Calculated properties

Task: estimate the OFR2 result for zinc-blende GaP (F4̄3m, No. 216) (remark: without LO-TO splitting).
Answer: highest Γ-point phonon frequency 358 cm⁻¹
Measurements on it find a highest zone-centre phonon of 367 cm⁻¹ (zinc blende, Raman spectroscopy).

Q: What does AM05 give for double perovskite Cs2NaFeCl6 (Fm-3m) (remark: without LO-TO splitting)?
A: The highest Γ-point phonon frequency is 274 cm⁻¹.
In experiments on it, the highest zone-centre phonon is 299.7 cm⁻¹ (single crystal, 110 K, polarised Raman scattering).

Task: estimate the PET-OMat, harmonic, on a structure that the potential relaxed and DFT didn't result for rock-salt YbS (Fm-3m) (remark: without LO-TO splitting).
Answer: highest Γ-point phonon frequency 270 cm⁻¹
When YbS (Fm-3m) is measured, the zone-centre TO phonon is 195 cm⁻¹ (300 K).

Task: estimate the PBE+D3 result for spinel Ga₂ZnO₄ (Fd3̄m, No. 227) (remark: without LO-TO splitting).
Answer: highest Γ-point phonon frequency 677 cm⁻¹
Measurements on Ga2ZnO4 (Fd-3m) find a highest zone-centre phonon of 714 cm⁻¹ (Raman).

Q: What does RPBE give for rock-salt CrN (remark: without LO-TO splitting)?
A: The highest Γ-point phonon frequency is 505 cm⁻¹.
Experiment gives CrN (Fm-3m) a highest zone-centre phonon of 403 cm⁻¹ (film, 300 K, far-infrared ellipsometry).

Task: estimate the BLYP result for 3C-SiC (F4̄3m, No. 216) (remark: without LO-TO splitting).
Answer: highest Γ-point phonon frequency 757 cm⁻¹
In the lab, SiC (F-43m) shows a highest zone-centre phonon of 797.5 cm⁻¹ (3C (zinc blende), 292 K, FTIR reflectance).

Q: What does HSE06+D3 give for rock-salt SrSe (Fm-3m) (remark: without LO-TO splitting)?
A: The highest Γ-point phonon frequency is 149 cm⁻¹.
In experiments on it, the zone-centre TO phonon is 141 cm⁻¹.

Q: What does LDA give for xenotime-type ScPO₄ (remark: without LO-TO splitting)?
A: The highest Γ-point phonon frequency is 1087 cm⁻¹.

Task: estimate the PBE result for rock-salt KBr (Fm-3m) (remark: without LO-TO splitting).
Answer: highest Γ-point phonon frequency 100 cm⁻¹
Experiment gives KBr (Fm-3m) a highest zone-centre phonon of 115 cm⁻¹ (film, far-infrared transmission).

Q: What does optB86b-vdW give for Ruddlesden-Popper TiSr₂O₄ (remark: without LO-TO splitting)?
A: The highest Γ-point phonon frequency is 551 cm⁻¹.
Experiment gives TiSr2O4 (I4/mmm) a highest zone-centre phonon of 578 cm⁻¹ (powder, Raman).

Q: What does SCAN give for cubic ZrBaO₃ (Pm3̄m, No. 221) (remark: without LO-TO splitting)?
A: The highest Γ-point phonon frequency is 495 cm⁻¹.
Experimentally, it has a highest zone-centre phonon of 516 cm⁻¹ (cubic perovskite, single crystal, infrared reflectivity with Kramers-Kronig analysis).

Task: estimate the AM05 result for NiO (Fm-3m) (remark: without LO-TO splitting).
Answer: highest Γ-point phonon frequency 348 cm⁻¹
In the lab, NiO (Fm-3m) shows a highest zone-centre phonon of 399 cm⁻¹ (at room temperature, by infrared reflectivity, on a single crystal).

Q: What does vdW-DF3-opt2 give for GdFeO3-type TiYO₃ (remark: without LO-TO splitting)?
A: The highest Γ-point phonon frequency is 536 cm⁻¹.
In the lab, it shows a highest zone-centre phonon of 650 cm⁻¹ (single crystal, 80 K, polarized Raman scattering).

Task: estimate the optB88-vdW result for wulfenite (PbMoO4) (I41/a) (remark: without LO-TO splitting).
Answer: highest Γ-point phonon frequency 853 cm⁻¹
Measurements on PbMoO4 (I41/a) find a highest zone-centre phonon of 866 cm⁻¹ (powder, Raman).

Q: What does OFR2 give for cubic AlN (F4̄3m, No. 216) (remark: without LO-TO splitting)?
A: The highest Γ-point phonon frequency is 654 cm⁻¹.
Measurements on AlN (F-43m) find a highest zone-centre phonon of 646 cm⁻¹ (film, infrared spectroscopic ellipsometry).

Task: estimate the HSEsol result for V₂GeC MAX phase (remark: without LO-TO splitting).
Answer: highest Γ-point phonon frequency 691 cm⁻¹

Q: What does AM05 give for CdCl₂ (R3̄m, No. 166) (remark: it relaxed far from the starting structure; without LO-TO splitting)?
A: The highest Γ-point phonon frequency is 218 cm⁻¹.

Task: estimate the revPBE+D3 result for gamma-CuBr (F-43m) (remark: without LO-TO splitting).
Answer: highest Γ-point phonon frequency 148 cm⁻¹
In experiments on it, the highest zone-centre phonon is 135 cm⁻¹ (77 K, inelastic neutron scattering).

Q: What does RPBE give for beta-CrK₂O₄ (remark: it relaxed far from the starting structure; without LO-TO splitting)?
A: The highest Γ-point phonon frequency is 912 cm⁻¹.

Task: estimate the r²SCANh result for TlCl (Pm3̄m, No. 221) (remark: without LO-TO splitting).
Answer: highest Γ-point phonon frequency 45 cm⁻¹
When it is measured, the zone-centre TO phonon is 63 cm⁻¹ (infrared reflectivity oscillator fit).

Task: estimate the BLYP result for tetragonal Na₃PS₄ (remark: without LO-TO splitting).
Answer: highest Γ-point phonon frequency 512 cm⁻¹
When it is measured, the highest zone-centre phonon is 570 cm⁻¹ (powder, 100 K, Raman).

Q: What does MS2 give for WTe₂ (Pmn2₁, No. 31) (remark: without LO-TO splitting)?
A: The highest Γ-point phonon frequency is 245 cm⁻¹.

Q: What does revPBE+D3 give for 2H-SnS₂ (remark: without LO-TO splitting)?
A: The highest Γ-point phonon frequency is 336 cm⁻¹.
When SnS2 (P-3m1) is measured, the highest zone-centre phonon is 339 cm⁻¹ (single crystal, room-temperature far-infrared reflectivity).

Task: estimate the vdW-DF3-opt2 result for zinc-blende InSb (F-43m) (remark: without LO-TO splitting).
Answer: highest Γ-point phonon frequency 169 cm⁻¹
Measurements on it find a highest zone-centre phonon of 179.6 cm⁻¹ (zincblende, 300 K, polarized micro-Raman).

Q: What does vdW-DF3-opt2 give for rock-salt YbTe (remark: without LO-TO splitting)?
A: The highest Γ-point phonon frequency is 121 cm⁻¹.
In experiments on it, the zone-centre TO phonon is 98 cm⁻¹ (IR).

Task: estimate the HSE06 result for zinc-blende CuCl (F-43m) (remark: without LO-TO splitting).
Answer: highest Γ-point phonon frequency 146 cm⁻¹
Experiment gives it a highest zone-centre phonon of 166 cm⁻¹ (4.2 K, inelastic neutron scattering).

Task: estimate the revPBE result for VYO₄ (I4₁/amd, No. 141) (remark: without LO-TO splitting).
Answer: highest Γ-point phonon frequency 862 cm⁻¹
Experimentally, VYO4 (I41/amd) has a highest zone-centre phonon of 891.1 cm⁻¹ (Raman).

Task: estimate the r²SCAN, harmonic result for RbClO₃ (R3m, No. 160) (remark: without LO-TO splitting).
Answer: highest Γ-point phonon frequency 945 cm⁻¹

Q: What does r²SCAN+rVV10, harmonic give for K₃SbS₄ (Cmc2₁, No. 36) (remark: without LO-TO splitting)?
A: The highest Γ-point phonon frequency is 377 cm⁻¹.
Experimentally, it has a highest zone-centre phonon of 390 cm⁻¹ (powder, Raman).

Task: estimate the LAK result for zinc-blende CdTe (F-43m) (remark: without LO-TO splitting).
Answer: highest Γ-point phonon frequency 130 cm⁻¹
Experimentally, it has a highest zone-centre phonon of 141 cm⁻¹ (Raman scattering).

Q: What does MS2 give for geikielite (TiMgO₃) (remark: without LO-TO splitting)?
A: The highest Γ-point phonon frequency is 709 cm⁻¹.
Experimentally, TiMgO3 (R-3) has a highest zone-centre phonon of 714 cm⁻¹ (powder, 293 K, Raman spectroscopy).

Task: estimate the LAK result for Ti₃GeC₂ (P6₃/mmc, No. 194) (remark: without LO-TO splitting).
Answer: highest Γ-point phonon frequency 672 cm⁻¹
In experiments on it, the highest zone-centre phonon is 664 cm⁻¹ (highest Raman-active mode, A1g, Raman spectroscopy).